| formula | space group | case | method | mean atomic volume [Å³ per atom] | experiment |
|---|---|---|---|---|---|
| Nd2Ru2GeSi | #99 | at 4 GPa | HSEsol | 19 | - |
| Nb3CrC4 | Pm-3m | - | HSE06 | 11 | - |
| Li2MgZnH6 | #146 | - | vdW-DF2 | 10 | - |
| Ca2La4Pd3Pt3 | #139 | - | PET-MAD-S 1.6 (machine-learned potential) | 23 | - |
| Ca2AlSn3Ge4 | #8 | - | PBEsol | 24 | - |
| V2NiSi2 | #71 | - | PBEsol | 12 | - |
| YSc2Pd3 | #123 | - | PET-OMat-S (machine-learned potential) | 19 | - |
| LiH | #225 | - | LDA | 7 | volume = 8.45 Å³/atom (diffraction) |